DFT results

With optB86b-vdW+SOC, we obtain for Pu2Rh2In (P4/mbm, No. 127) a net spin moment of 1.73 μ_B/atom.

Calculations on a (10-10) slab of Ta2Fe3Co (about 12 Å thick (on the ordered crystal's own axes), with Mo for the outermost Fe) with GGA-PBEsol yield a net spin moment of 0.58 μ_B/atom.

With GGA-PBEsol, we obtain for a (100) slab of ordered W0.75Mo0.25C (about 7 Å thick ({11-20} on the underlying hexagonal axes), with Cr for the outermost Mo) a net spin moment of 0.03 μ_B/atom.

Calculations on Ni3Fe2Cu3 (Cmmm) with GGA-PBEsol yield a net spin moment of 0.97 μ_B/atom.

Calculations on the Fe4Pd3Ni (010) surface (C2/m, No. 12) (6.8 Å film) with r2SCAN meta-GGA yield a net spin moment of 1.78 μ_B/atom.

With HSE06 hybrid DFT, we obtain for the (11-20) surface of BaOsF6 (R-3) (7.5 Å film) a net spin moment of 0.25 μ_B/atom.

Calculations on the RuCo2Ni2Al5 (11-20) surface (Cm, No. 8) (6.1 Å film) with r2SCAN meta-GGA yield a net spin moment of 0.24 μ_B/atom.

With GGA-PBEsol, we obtain for AgSnMnTe3 (P2_1/m, No. 11) a net spin moment of 0.67 μ_B/atom.

Calculations on the CeIr2Sn2 (100) surface (P4/nmm, No. 129) (4.4 Å film) with GGA-PBEsol yield a net spin moment of 0.04 μ_B/atom.

Measurements on Co0.25Pt0.75 (Pm-3m) find a saturation moment per atom of 0.61 μB. With optB88-vdW, we obtain for CoPt3 (R-3m) a net spin moment of 0.70 μ_B/atom.

With GGA-PBEsol, we obtain for the Li3SmBi2 (10-10) surface (P-3m1, No. 164) (4.1 Å film) a net spin moment of 0.91 μ_B/atom.

With GGA-PBEsol, we obtain for the BaTiNiAs2 (100) surface (I-4m2, No. 119) (12.0 Å film) a net spin moment of 0.03 μ_B/atom.

Calculations on the FePtNi2 (100) surface (I-4m2, No. 119) (7.3 Å film) with r2SCAN meta-GGA yield a net spin moment of 1.32 μ_B/atom.

With r2SCAN meta-GGA, we obtain for the CrCo4 (110) surface (I4/m, No. 87) (3.9 Å film) a net spin moment of 2.02 μ_B/atom.

Calculations on the WIr3Co2 (110) surface (C2/m, No. 12) (10.1 Å film) with HSE06 hybrid DFT yield a net spin moment of 0.82 μ_B/atom.

With HSE12s, we obtain for a (010) slab of SrNiF4 (about 7 Å thick (on the ordered crystal's own axes), with Br for the outermost F) a net spin moment of 0.33 μ_B/atom.

With LDA+U, we obtain for the ferrous niobate (001) surface (C2/m, No. 12) (11.9 Å film) a net spin moment of 0.44 μ_B/atom.

Calculations on the TiCo3 (100) surface (I4/mmm, No. 139) (3.6 Å film) with WC (remark: doubtful) yield a net spin moment of 0.64 μ_B/atom.

With HISS, we obtain for the (10-10) surface of CrNi5 (P-62m) (11.0 Å film) a net spin moment of 1.26 μ_B/atom.

Calculations on Mn2FePtNi4 (Cmmm, No. 65) with DFT-LDA yield a net spin moment of 1.52 μ_B/atom.

Calculations on Ni4Al (Imma) with HSE06 hybrid DFT yield a net spin moment of 0.43 μ_B/atom.

Calculations on a (100) film of V3Ga2 (about 10 Å thick, with Al for the outermost Ga) with GGA-PBEsol (remark: doubtful: the cells may be in different spin or electronic states, so their differences needn't come from the stated change) yield a net spin moment of 0.02 μ_B/atom.

With GGA-PBEsol, we obtain for the La2RuCo3 (10-10) surface (P6_3/mmc, No. 194) (13.3 Å film) a net spin moment of 0.20 μ_B/atom.

As measured, GdCo2B2 (I4/mmm) has a saturation moment per atom of 1.4 μB (single crystal). With GGA-PBEsol, we obtain for GdCo2B2 (I4/mmm, No. 139) a net spin moment of 1.40 μ_B/atom.